Computed values

PBEsol gives FeMoPAs (space group P3m1, trigonal) a cell parameter a of 3.296 Å, a c of 5.813 Å, a ρ of 7.825 g/cm³ and an average nearest-neighbor distance ⟨dNN⟩ of 2.319 Å.
PBE predicts that the iron cobalt selenide Fe5CoSe6 (space group P-3m1, trigonal) (+1.5% [11-20] uniaxial strain) has a cell parameter a of 3.800 Å, a c of 15.11 Å, a ρ of 7.062 g/cm³, an average nearest-neighbor distance ⟨dNN⟩ of 2.480 Å, a minimum first-shell distance around Se of 2.494 Å and a maximum first-shell bond length around selenium of 2.602 Å.
PBE+U gives the Dy-Eu-Ni-In compound Dy7Eu4Ni4In9 (space group Cmmm, orthorhombic) a cell parameter a of 14.92 Å, a b lattice parameter of 22.13 Å and a c of 3.627 Å.
r2SCAN+D3(BJ) gives Hf2ZrS3Se3 (space group P3m1, trigonal) (-1.5% (0001) biaxial strain) a cell parameter a of 3.640 Å, a c of 18.20 Å, a ρ of 6.212 g/cm³, an average nearest-neighbor distance ⟨dNN⟩ of 2.589 Å, a minimum first-shell distance around Hf of 2.526 Å and a maximum first-shell bond length around hafnium of 2.652 Å.
r2SCAN+D3(BJ) predicts that the tin zinc oxide SnZnO2 (space group P4mm, tetragonal) (at p = 1 GPa) has a cell parameter a of 3.855 Å, a c of 12.12 Å, a ρ of 5.975 g/cm³, an average nearest-neighbor distance ⟨dNN⟩ of 2.082 Å, a minimum first-shell distance around Sn of 2.211 Å and a maximum first-shell bond length around tin of 2.246 Å.
LDA gives the gallium aluminum nitride GaAlN2 (space group P3m1, trigonal) a cell parameter a of 3.124 Å, a c of 5.061 Å, a ρ of 4.842 g/cm³, an average nearest-neighbor distance ⟨dNN⟩ of 1.896 Å, a minimum first-shell distance around Ga of 1.919 Å and a maximum first-shell bond length around gallium of 1.944 Å.
r2SCAN gives ZrNb5N6 (space group Cmmm) (at 12 GPa) a cell parameter a of 4.370 Å, a b lattice parameter of 13.21 Å, a c of 4.398 Å, a ρ of 8.369 g/cm³, an average nearest-neighbor distance ⟨dNN⟩ of 2.166 Å and a minimum first-shell distance around N of 2.142 Å.
PBEsol gives ilmenite-type zinc metastannate (space group R-3, rhombohedral) (+1% (0001) biaxial strain) a cell parameter a of 5.369 Å, a c of 13.91 Å, a ρ of 6.659 g/cm³, an average nearest-neighbor distance ⟨dNN⟩ of 2.042 Å, a minimum first-shell distance around Zn of 2.037 Å and a maximum first-shell bond length around zinc of 2.303 Å. Experimentally, unstrained ZnSnO3 (ilmenite, R-3) has a = 5.284, c = 14.091 Å (powder X-ray diffraction).
PBE gives the hafnium tin sulfide HfSnS4 (space group R-3m, rhombohedral) a cell parameter a of 4.457 Å, a c of 23.34 Å, a ρ of 5.278 g/cm³, an average nearest-neighbor distance ⟨dNN⟩ of 2.665 Å and a minimum nearest-neighbour distance for Sn of 2.867 Å.
PBE gives Pb2NbSnO6 (space group P4/mmm) a cell parameter a of 4.122 Å, a c of 8.244 Å, a ρ of 8.558 g/cm³ and an average nearest-neighbor distance ⟨dNN⟩ of 2.202 Å.
LDA predicts that the Fe-Co-Ni compound Fe2CoNi (space group P4/mmm, tetragonal) has a cell parameter a of 2.849 Å, a c of 5.212 Å, a ρ of 9.004 g/cm³, an average nearest-neighbor distance ⟨dNN⟩ of 2.398 Å, a minimum first-shell distance around Fe of 2.397 Å and a maximum first-shell bond length around iron of 2.849 Å.
PBE gives Ge3Si3N8 (space group Imm2, orthorhombic) a cell parameter a of 5.679 Å, a b lattice parameter of 5.703 Å, a c of 8.052 Å, a ρ of 5.275 g/cm³, an average nearest-neighbor distance ⟨dNN⟩ of 1.869 Å and a minimum first-shell distance around Ge of 1.869 Å.
r2SCAN gives the indium aluminum arsenide In3Al2As5 (space group Cm, monoclinic) (-0.75% (001) biaxial strain) a cell parameter a of 13.78 Å, a b lattice parameter of 4.158 Å, a c of 10.29 Å, a ρ of 4.972 g/cm³, an average nearest-neighbor distance ⟨dNN⟩ of 2.521 Å and a minimum first-shell distance around In of 2.610 Å.
PBEsol predicts that the Ag-Ni compound AgNi (space group P4/mmm, tetragonal) has a cell parameter a of 2.695 Å, a c of 3.701 Å, a ρ of 10.29 g/cm³, an average nearest-neighbor distance ⟨dNN⟩ of 2.656 Å, a minimum first-shell distance around Ni of 2.656 Å and a maximum first-shell bond length around nickel of 2.695 Å.
PBE predicts that Li3AgB4C4 (space group P2/m, monoclinic) has a cell parameter a of 4.801 Å, a b lattice parameter of 2.770 Å, a c of 7.590 Å, a ρ of 3.621 g/cm³, an average nearest-neighbor distance ⟨dNN⟩ of 1.870 Å and a conventional-cell β of 91.87 degrees.
PBEsol gives HfTi3CN (space group Amm2, orthorhombic) (-2% [100] uniaxial strain) a cell parameter a of 3.056 Å, a b lattice parameter of 7.006 Å, a c of 7.324 Å, a ρ of 7.373 g/cm³, an average nearest-neighbor distance ⟨dNN⟩ of 2.096 Å and a minimum first-shell distance around C of 2.076 Å.
PBE predicts that TaNb2C3 (space group Immm) (-2.4% biaxial strain in the (100) plane) has a cell parameter a of 3.220 Å, a b lattice parameter of 4.373 Å, a c of 9.282 Å, a ρ of 10.23 g/cm³, an average nearest-neighbor distance ⟨dNN⟩ of 2.187 Å and a minimum first-shell distance around Nb of 2.187 Å.
PBE predicts that HfNbZrTiO8 (space group I-4, tetragonal) has a cell parameter a of 5.039 Å, a c of 10.51 Å, a ρ of 6.701 g/cm³, an average nearest-neighbor distance ⟨dNN⟩ of 1.956 Å, a minimum first-shell distance around O of 1.911 Å and a maximum first-shell bond length around oxygen of 2.288 Å.
PBEsol gives the strontium hafnium titanium oxide Sr2HfTiO6 (space group P4/mmm, tetragonal) (+4.5% (110) biaxial strain) a cell parameter a of 5.715 Å, a c of 4.200 Å, a ρ of 6.037 g/cm³, an average nearest-neighbor distance ⟨dNN⟩ of 2.170 Å, a minimum first-shell distance around Sr of 2.857 Å and a maximum first-shell bond length around strontium of 2.959 Å.
r2SCAN predicts that the tungsten ruthenium oxide WRu3O8 (space group P2/m, monoclinic) has a cell parameter a of 4.583 Å, a b lattice parameter of 3.055 Å, a c of 9.207 Å, a ρ of 7.923 g/cm³, an average nearest-neighbor distance ⟨dNN⟩ of 1.932 Å and a conventional-cell β of 90.53 degrees.
PBE+U gives CsKCoF4 (space group P1) a cell parameter a of 5.981 Å, a b lattice parameter of 5.983 Å and a c of 14.87 Å.
PBE+U gives CrGe9O20 (space group C2/m, monoclinic) a cell parameter a of 13.29 Å, a b lattice parameter of 6.338 Å, a c of 6.975 Å and a conventional-cell β of 93.80 degrees.
PBEsol predicts that the Pt-Zn-Sn compound Pt10Zn3Sn3 (space group Amm2, orthorhombic) (+1.2% (100) biaxial strain) has a cell parameter a of 7.949 Å, a b lattice parameter of 7.776 Å, a c of 8.177 Å, a ρ of 16.45 g/cm³, an average nearest-neighbor distance ⟨dNN⟩ of 2.685 Å and a minimum first-shell distance around Zn of 2.625 Å.
PBE gives VCoB3 (space group Cmcm) a cell parameter a of 3.009 Å, a b lattice parameter of 17.48 Å and a c of 2.978 Å. Experiment gives it a = 3.04, b = 17.55, c = 2.98 Å (diffraction, on the paper's own axes).